Calculated properties

DFT (r2SCAN) predicts that La2Ni2I [C2/m] has a volume of 26.5 Å³ per atom.
DFT-PBE gives VFe2 [I4/mmm] an E_f of -0.14 eV atom⁻¹.
DFT (r2SCAN) gives U3Pt4Ge4 [Immm] an E_f of -0.75 eV atom⁻¹.
DFT-PBE predicts that alpha-Sr2VO4 [I4/mmm] has an E_f of -2.75 eV atom⁻¹.
r2SCAN+rVV10 predicts that the Rb-Pb compound RbPb [I41/acd, #142] has a modulus of rigidity of 8 GPa and a tensile modulus of 20 GPa.
DFT (r2SCAN) gives FeCu2SiSe4 [I-42m, #121] a D_calc of 5.19 g/cm³ and a cohesion energy of 3.78 eV atom⁻¹.
DFT-PBE gives the Dy-Mg-Rh compound Dy3MgRh3 [R-3, #148] a volume of 20.1 Å³ per atom.
hybrid DFT (HSE06) predicts that KBe2(BO3)F2 (KBBF) [R-3c, #167] has a calculated smallest direct gap of 8.39 eV. In the lab, KBe2(BO3)F2 (R32) shows an optical gap of 8.43 eV (UV absorption edge).